DFT results

Compound & Space group & Case & experiment & Theory & Remark & Result \\
\hline
RbSrI$_{3}$ & R$\bar{3}$c, #167 & - & - & r2SCAN+rVV10 & - & mean atomic volume 48.0 Å³ per atom \\
ZnTiN$_{2}$ & I$\bar{4}$2d, #122 & - & - & r2SCAN meta-GGA & - & mean atomic volume 11.9 Å³ per atom \\
Bi$_{4}$MgNb$_{2}$O$_{12}$ & Fmm2, #42 & - & - & r2SCAN meta-GGA & - & electronic dielectric constant 5.33; frequency of the softest optical mode at the Brillouin-zone center 20 cm^-1; maximum zone-center phonon frequency with LO-TO splitting 808 cm^-1 \\
Ag$_{5}$VS$_{4}$Cl$_{2}$ & Amm2, #38 & - & - & HSE06 hybrid DFT & - & calculated minimum vertical gap between the valence and conduction bands 1.22 eV \\
ThRhBi & F$\bar{4}$3m, #216 & - & - & r2SCAN+rVV10 & - & E$_{f}$ -0.96 eV per atom \\
Zr$_{4}$TcOs$_{3}$ & Im$\bar{3}$m, #229 & - & - & r2SCAN with the coupling to phonons & - & linear specific heat coefficient at the r2SCAN level 5.08 mJ/(mol K²) \\
CsPt$_{4}$P$_{2}$ & Cmmm, #65 & - & - & GGA-PBEsol & - & lowest principal resistivity ρ$_{min}$ at 300 K (phonon scattering only) 24.93 μΩ cm; resistivity anisotropy ρ$_{max}$/ρ$_{min}$ 8.26; phonon-limited electrical resistivity at 77 K from the Ziman formula 7.31 μΩ cm; temperature coefficient of resistivity (TCR) due to electron-phonon scattering at 300 K 0.36 % per K; Drude transport lifetime τ$_{tr}$ at T = 300 K 14.5 fs; DFT-PBEsol intraband plasma frequency 2.95 eV \\
KSc$_{3}$Bi$_{2}$Te$_{2}$ & R$\bar{3}$m, #166 & - & - & GGA-PBEsol & - & density 6.13 g/cc; density of states at the Fermi level 0.19 per eV per atom \\
MgSnP$_{2}$ & Pmc2$_{1}$, #26 & - & - & HSE06 hybrid DFT & - & calculated band gap E$_{g}$ 1.48 eV \\
MgPd$_{2}$In$_{2}$ & P$\bar{3}$m1, #164 & - & - & r2SCAN meta-GGA & - & hyperbolic bandwidth 0.00 eV; CIE 1976 a,b chroma 10; CIE 1976 lightness (L*) 70; a* value 2; b* -10; lowest plasma energy E$_{p}$ over electric-field directions 6.52 eV \\
BaCaCl8 & C2/m & - & - & HSE06 hybrid DFT & - & calculated minimum vertical gap between the valence and conduction bands 4.23 eV \\
Th$_{2}$CO & R$\bar{3}$m, #166 & - & - & PBEsol, quasi-harmonic to first order & - & mean linear thermal expansivity at 300 K calculated with the PBEsol functional 7.1 10⁻⁶/K; DFT-PBEsol average linear TEC in the range 300–1000 K 7.8 10⁻⁶/K; Grüneisen γ (PBEsol, 300 K) 1.62; PBEsol thermal pressure coefficient at 300 K 3.49 MPa/K \\
BaS$_{3}$ & P$\bar{4}$2$_{1}$m, #113 & gap: HSE06, wavelength: 589, thickness: 500 & - & r2SCAN with independent particles and HSE06's gap, at long wavelengths & - & static refractive index in the independent-particle approximation 2.35; independent-particle birefringence Δn in the long-wavelength limit 0.143 \\
Sc$_{2}$ZrS$_{4}$ & Cmmm, #65 & - & - & GGA-PBEsol & - & E$_{f}$ -1.93 eV per atom \\
Ti3Sb & Pm-3n & - & - & DFT-LDA & - & total magnetic moment per atom 0.00 μB/atom \\
Ho$_{2}$SbTe & P$\bar{6}$m2, #187 & - & - & GGA-PBEsol & - & mean linear thermal expansion coefficient at 300 K (full QHA, PBEsol) 10.2 10⁻⁶/K \\
MgBeCl4 & P-42c & - & - & r2SCAN+rVV10 & - & E$_{f}$ -1.91 eV per atom \\
Li$_{2}$CN$_{2}$ & I4/mmm, #139 & - & - & r2SCAN+rVV10 & - & E$_{f}$ -0.78 eV per atom \\
IrSb$_{2}$ & P2$_{1}$/c, #14 & - & - & r2SCAN meta-GGA & - & E$_{f}$ -0.43 eV per atom \\
Na$_{2}$P$_{2}$O$_{3}$S$_{3}$ & P1, #1 & - & - & HSE06 hybrid DFT & - & calculated minimum vertical gap between the valence and conduction bands 5.36 eV \\
Sm2Hf2O7 & Fd-3m & - & - & HSE06 hybrid DFT & 4f levels left out & calculated minimum vertical gap between the valence and conduction bands 5.22 eV \\
PaPt$_{5}$Si & P4/mmm, #123 & - & - & isotropic Eliashberg theory in r2SCAN & - & isotropic Eliashberg T$_{c}$ (r2SCAN) 0.5 K \\
LuAlB$_{4}$ & Cmmm, #65 & wavelength: 633, thickness: 10 & - & r2SCAN+rVV10 & - & lowest plasma energy E$_{p}$ over electric-field directions 3.20 eV; reflectance (633 nm) 51 %; −ε′/ε″ (633 nm) 0.01; CIE 1976 lightness (L*) 74; a* value 3; b* 2 \\
BiTeI & P3m1, #156 & - & band gap = 0.36 eV (trigonal polar layered, optical spectroscopy) & HSE06+D3 & - & calculated band gap E$_{g}$ 1.56 eV \\